DFT results

Crystal; Symmetry; System; Theory; Result; measured
aluminum nitride AlN; -; -2.25% uniaxial strain along [11-20]; PET-OMAD-S (machine-learned potential); "elastic strain energy 5.383 meV per atom; uniaxial stress σ (positive in tension) -7.329 GPa"; -
BN; No. 187; -1.5% biaxial strain in the (0001) plane; HSE03; theoretical electronic band gap 5.51 eV; unstrained BN (P-6m2): optical gap 6.04 eV (deep-UV cryogenic micro-photoluminescence of the exciton)
B2NP; P-4m2; -; DFT-PBEsol; V/N 8.5 Å^3/atom; -
zinc mercury telluride ZnHg₃Te₄; No. 215; -; DFT-PBEsol; V/N 32.8 Å^3/atom; -
SnSiO₄; No. 109; -; HSE06@PBE; theoretical electronic band gap 4.29 eV; -
body-centered cubic Na; -; +4.5% shear strain between [110] and [001]; SevenNet-l3i5 (machine-learned potential); "elastic strain energy 1.000 meV per atom; shear stress component 0.195 GPa"; -
indium nitride InN; -; +1% uniaxial strain along [0001]; DFT-PBEsol; ⟨ε⊥⟩ -0.262 %; -
platinum sulfide PtS; No. 131; -4.5% biaxial strain in the (001) plane; DFT-PBEsol; lowest Γ-point phonon frequency excluding acoustic modes (imaginary reported as negative) 104.6 cm⁻¹; -
zinc-blende BP; F-43m; -1.2% biaxial strain in the (001) plane; DFT (LDA); effective mass of electrons 0.31 m_0; unstrained BP (zincblende, F-43m): electron mass 0.67 m_e (300 K)
fluorite CaF₂; -; +1.5% uniaxial strain along [001], other dimensions held; GW (G0W0@PBE); theoretical direct band gap 10.87 eV; unstrained CaF2 (fluorite, Fm-3m): smallest direct gap 11.7 eV (single crystal, Γ15-Γ1 interband transition, above exciton peak, reflection spectra)
CdCl2-type CdBr2; R-3m; +1.2% biaxial strain in the (0001) plane; PET-OMat-S+D3(BJ) (machine-learned potential); "mean κ_lat (T = 300 K) 1.446 W/m·K; κL (⊥ c, 300 K) 1.868 W/m·K; c-axis κ_lat at 300 K 0.601 W/m·K; mean κ_lat of the monoisotopic crystal at T = 300 K 1.449 W/m·K"; -
SrSnGe; P-6m2; -; DFT-PBE; lowest Γ-point phonon frequency excluding acoustic modes (imaginary reported as negative) 39.64 cm⁻¹; -